First-principles data

An iridium dopant on a cobalt site in CoSi4 in P3121, trigonal (1/6 substitution) was studied in r2SCAN, where its unit cell dimension a equals 5.769 Å, its unit cell dimension c equals 7.284 Å, its average bond length at the dopant site (8 nearest neighbors) equals 2.437 Å and its relative change in volume per atom equals 2.252 %. YCoSi in P4/nmm, tetragonal was studied in r2SCAN, where its ΔEf equals -0.72 eV per atom. The (0 0 1) surface of lithium superoxide in Pa-3, cubic (slab thickness = 12.0 Å) was studied in r2SCAN+D4 (remark: doubtful: the cells may be in different spin or electronic states, so their differences needn't come from the stated change), where its surface energy equals -0.27 J/m^2. A neutral tellurium monovacancy (site 5 of 8) in MgCd5Hg2Te8 in Pm, monoclinic (32-atom supercell) was studied in LDA, where its DOS near EF (about ±0.4 eV) equals 0.254 states/eV per atom. Within HSE06, the (100) surface of ScZrTaO6 in P42nm (7.2 Å film) is found to have a calculated minimum direct energy gap of 5.159 eV. As substituting for S (next to 3 Ti) in a sheet of ZrTi2Sn2S10 (1 in 30) was studied in r2SCAN, where its workfunction equals 6.25 eV. The (0 0 1) surface of BaAgCrTe3 in P21/m, monoclinic (slab thickness = 9.5 Å) was studied in HSE06, where its calculated band gap equals 0.00 eV. Cu2In2SiS6 in Cc, monoclinic was studied in DD-r2SCANH, where its calculated largest spacing between adjacent energy levels near the Fermi level equals 1.776 eV and its calculated E_LUMO − E_HOMO equals 1.776 eV. The (1 0 0) surface of Sr3SiCl2 in Immm, orthorhombic (slab thickness = 12.2 Å) was studied in HISS, where its calculated minimum direct energy gap equals 0.666 eV. Within HSE06, the (0 0 1) surface of ZrVGe in I4/mmm, tetragonal (slab thickness = 14.4 Å) is found to have a workfunction of 2.94 eV. Within HSE06, the (11-20) surface of HgZn3S3Te in P3m1, trigonal (slab thickness = 10.0 Å) is found to have a conduction band minimum below the vacuum level of 3.87 eV. A neutral selenium monovacancy (site 3 of 4) in Hf3Zr2S6Se4 in P3m1, trigonal (45-atom supercell) was studied in r2SCAN+D3(BJ), where its average displacement of first-nearest-neighbor atoms away from the defect site equals 0.335 Å and its greatest distance moved by any host atom equals 0.358 Å. Within HSE06, NbAuAl in I4mm is found to have a calculated band gap of 0.00 eV. A neutral Mg-on-Ag antisite in Mg4RhPd2Ag in R-3m (32-atom cell, from the pure elements) was studied in OFR2 (remark: doubtful: it includes the strain energy of another functional's geometry), where its E_f equals 0.37 eV. Within r2SCAN, Mn in I-43m (remark: doubtful) is found to have a total spin moment per cell of 18.47 Bohr magnetons and a largest single-site spin moment (m_max) of 4.250 Bohr magnetons. Measurements on Mn (I-43m) find an ordered moment of 1.7 μB (for Mn). Within PBEsol+DMFT, a neutral germanium monovacancy in LaNi2GeN in C2/c, monoclinic (30-atom supercell) is found to have a long-time d-shell moment in the paramagnet (maximum over sites) of 0.144 Bohr magnetons and a largest equal-time local magnetic moment of any d shell of 1.057 Bohr magnetons.